Computed values

formula & space group & case & experimental value & functional & result \\
\hline
orthorhombic RuCo2PdSi8 & #47 & - & - & MACE-MPA-0 (machine-learned potential) & softest optical mode frequency at q = 0 (negative if unstable) 74.13 1/cm \\
GdPtHgZn & F-43m & - & - & PET-OMat-S (machine-learned potential) & softest optical mode frequency at q = 0 (negative if unstable) 36.42 1/cm \\
trigonal FeCo3Ni2 & #156 & - & - & PET-OMat-S (machine-learned potential) & softest optical mode frequency at q = 0 (negative if unstable) 36.46 1/cm \\
CdHg3S4 & P3m1 & - & - & PET-MAD-S 1.6 (machine-learned potential) & softest optical mode frequency at q = 0 (negative if unstable) 18.87 1/cm \\
Ga2SeS & P63mc & -2% uniaxial strain along [1-100] & unstrained Ga2SeS (alloy, P63/mmc): electronic permittivity 6.21 (single-oscillator fit of optical refractive index) & PBE+D3(BJ) & softest optical mode frequency at q = 0 (negative if unstable) 20.08 1/cm; one-third of the trace of the high-frequency dielectric tensor 7.167; directionally averaged long-wavelength refractive index 2.677 \\
LiAg2Al & P4/mmm & - & - & r2SCAN & softest optical mode frequency at q = 0 (negative if unstable) 91.19 1/cm \\
GeSi3 & R3m & +2.4% biaxial strain in the (0001) plane & - & GFN1-xTB (tight binding) & softest optical mode frequency at q = 0 (negative if unstable) 80.11 1/cm \\
rhombohedral GaBP2 & #160 & - & - & PBE+D3 & softest optical mode frequency at q = 0 (negative if unstable) 142.4 1/cm \\
WSSe & P-3m1 & +1.5% uniaxial strain along [11-20] & - & GFN1-xTB (tight binding) & softest optical mode frequency at q = 0 (negative if unstable) 22.64 1/cm \\
3R-MoSSe & R3m & +3% uniaxial strain along [11-20] & - & GFN1-xTB (tight binding) & softest optical mode frequency at q = 0 (negative if unstable) 161.2 1/cm \\
ordered W0.5Mo0.5Se2 & - & sheet & - & PBE & softest optical mode frequency at q = 0 (negative if unstable) 99.89 1/cm \\
rhombohedral ordered VGe0.5Sn0.5 & #160 & - & - & SevenNet-0 (machine-learned potential) & softest optical mode frequency at q = 0 (negative if unstable) 66.37 1/cm \\
NaLiBi2O6 & R3 & - & - & MACE-MPA-0 (machine-learned potential) & softest optical mode frequency at q = 0 (negative if unstable) 87.33 1/cm \\
Ru2GeSi & P21 & - & - & PET-OMat-S (machine-learned potential) & softest optical mode frequency at q = 0 (negative if unstable) 123.5 1/cm \\
monoclinic FeCo2Ni3 & #12 & - & - & PET-OMat-S (machine-learned potential) & softest optical mode frequency at q = 0 (negative if unstable) 168.3 1/cm \\
trigonal GaAlNP & #156 & -3% uniaxial strain along [11-20] & - & PBEsol & softest optical mode frequency at q = 0 (negative if unstable) 106.3 1/cm \\
tetragonal ordered Sc0.5In0.5N & #123 & +3% uniaxial strain along [001], other dimensions held & - & SevenNet-0 (machine-learned potential) & softest optical mode frequency at q = 0 (negative if unstable) 151.2 1/cm \\
tetragonal Ta3Mo & #123 & - & - & PET-OMAD-S (machine-learned potential) & softest optical mode frequency at q = 0 (negative if unstable) 108.0 1/cm \\
orthorhombic iron disulfide & - & - & - & PBEsol & softest optical mode frequency at q = 0 (negative if unstable) 208.9 1/cm \\
orthorhombic Sn2TaGeO8 & #25 & - & - & SevenNet-l3i5 (machine-learned potential) & softest optical mode frequency at q = 0 (negative if unstable) -68.85 1/cm \\
rhombohedral MgZn5O6 & #146 & - & - & MACE-MPA-0 (machine-learned potential) & softest optical mode frequency at q = 0 (negative if unstable) 98.54 1/cm \\
Cd4SSeTe2 & Pm & +3% biaxial strain in the (001) plane & - & Stillinger-Weber (force field) & softest optical mode frequency at q = 0 (negative if unstable) 54.13 1/cm \\
trigonal MgBeO2 & #156 & +1% uniaxial strain along [1-100] & - & PBEsol & softest optical mode frequency at q = 0 (negative if unstable) 215.9 1/cm; one-third of the trace of the high-frequency dielectric tensor 3.127; directionally averaged long-wavelength refractive index 1.768 \\
trigonal ZrPCl & #156 & +1.2% biaxial strain in the (0001) plane & - & LDA & softest optical mode frequency at q = 0 (negative if unstable) 142.3 1/cm \\